DFT results

GGA-PBE predicts that rhombohedral Ba2LaTaO6 (R-3) (+1.5% biaxial strain in the (0001) plane) has a lowest q = 0 optical phonon frequency ν_opt (minus sign if imaginary) of 59.48 cm⁻¹. rigid-ion Morse (force field) predicts that Ba7CaSn8O24 (Pm-3m) has a lowest q = 0 optical phonon frequency ν_opt (minus sign if imaginary) of 36.12 cm⁻¹. SevenNet-0 (machine-learned potential) gives orthorhombic ScGaZnO4 (Imma) a lowest q = 0 optical phonon frequency ν_opt (minus sign if imaginary) of 106.1 cm⁻¹. revPBE+D3(BJ) predicts that orthorhombic In3PAsSb (Imm2) has a lowest q = 0 optical phonon frequency ν_opt (minus sign if imaginary) of 37.50 cm⁻¹. BLYP predicts that orthorhombic AlZn (Pmma) (remark: doubtful: it relaxed to a cell whose proportions differ from the given one's by over 8%) has a lowest q = 0 optical phonon frequency ν_opt (minus sign if imaginary) of -33.35 cm⁻¹. In experiments on unstrained LiOH (P4/nmm), the refractive index is 1.464 (at 589 nm). PBE+D3(BJ) gives tetragonal LiOH (lithium hydroxide) (P4/nmm) (+2% biaxial strain in the (001) plane, other dimensions held) a lowest q = 0 optical phonon frequency ν_opt (minus sign if imaginary) of 286.6 cm⁻¹, a mean clamped-ion dielectric constant of 2.343, a mean long-wavelength refractive index of 1.531 and a n_e − n_o of -0.041. SevenNet-l3i5 (machine-learned potential) predicts that tetragonal ordered Rb1.5K1.5AuO (P-4m2) has a lowest q = 0 optical phonon frequency ν_opt (minus sign if imaginary) of 30.20 cm⁻¹. MACE-MPA-0 (machine-learned potential) gives RuNb2N3 (I4/mmm) (remark: doubtful: it relaxed to a cell whose proportions differ from the given one's by over 8%) a lowest q = 0 optical phonon frequency ν_opt (minus sign if imaginary) of -171.2 cm⁻¹.